Simulation summary

PET-OMAD-S (machine-learned potential) predicts that InTeS (space group Cmcm, No. 63) has a cell volume per atom of 26 A^3/atom.
PBEsol gives GaLa3O6 (space group Cmc2_1, No. 36) (pressurized to 12 GPa) a cell volume per atom of 14 A^3/atom.
PBEsol predicts that Ti3Hf (space group Cmcm, No. 63) has a cell volume per atom of 18 A^3/atom.
WC gives PdBaO3 (space group P6_3/mmc, No. 194) a cell volume per atom of 14 A^3/atom.
rVV10 gives TiSnSe2Te2 (space group P3m1, No. 156) a cell volume per atom of 28 A^3/atom.
r2SCAN predicts that zirconium monocarbide (space group P6/mmm, No. 191) has a cell volume per atom of 14 A^3/atom. Measurements on ZrC (Fm-3m) find a volume of 12.98 Å³/atom (298 K, diffraction).
PET-OMat-S+D3(BJ) (machine-learned potential) predicts that BiSb3Se4Te2 (space group Pm, No. 6) has a cell volume per atom of 29 A^3/atom.
PET-OMat-S (machine-learned potential) gives CdPdPt (space group C2/m, No. 12) a cell volume per atom of 17 A^3/atom.
LDA predicts that In2Ga3N4Sb (space group Cm, No. 8) has a cell volume per atom of 15 A^3/atom.
r2SCAN+D3(BJ) predicts that LaGaO3 (space group P63/mmc) has a cell volume per atom of 14 A^3/atom. In experiments on LaGaO3 (Pnma), the volume is 11.74 Å³/atom (diffraction).
HSE06 gives Cu3Mo (space group Pmmn, No. 59) a cell volume per atom of 13 A^3/atom.
r2SCAN+rVV10 gives HfTe2 (space group I4/mmm) a cell volume per atom of 26 A^3/atom.
LDA gives Al2MnNb (space group Imm2, No. 44) a cell volume per atom of 14 A^3/atom.
PBEsol predicts that Pb3SnO6 (space group R3, No. 146) has a cell volume per atom of 18 A^3/atom.
PET-OMAD-S (machine-learned potential) predicts that Al3Zn (space group P-6m2, No. 187) has a cell volume per atom of 16 A^3/atom.
r2SCAN predicts that GaIn4BAs6 (space group C222, No. 21) has a cell volume per atom of 25 A^3/atom.
MS-B86bl predicts that Al3Ni2Sr (space group P6/mmm, No. 191) has a cell volume per atom of 17 A^3/atom.
r2SCAN gives AlLiCa (space group P-62m, No. 189) a cell volume per atom of 26 A^3/atom.
r2SCAN+D3(BJ) predicts that Cu2ZnSiSSe3 (space group Cm) (+1.6% biaxial strain in the (001) plane) has a cell volume per atom of 20 A^3/atom.
HSE06 predicts that alpha′-InAg3 (space group Pm-3m, No. 221) has a cell volume per atom of 19 A^3/atom. In experiments on it, the volume is 17.79 Å³/atom (diffraction).
HISS gives GaZn2Ca3 (space group P4/mmm, No. 123) ((100) in-plane biaxial strain of +1%) a cell volume per atom of 26 A^3/atom.
SevenNet-l3i5 (machine-learned potential) gives AlZnRhIr (space group F-43m, No. 216) a cell volume per atom of 14 A^3/atom.
optB88-vdW gives AlWSe4 (space group Cmmm, No. 65) a cell volume per atom of 23 A^3/atom.
PBEsol gives CrTa4 (space group R-3m, No. 166) a cell volume per atom of 16 A^3/atom.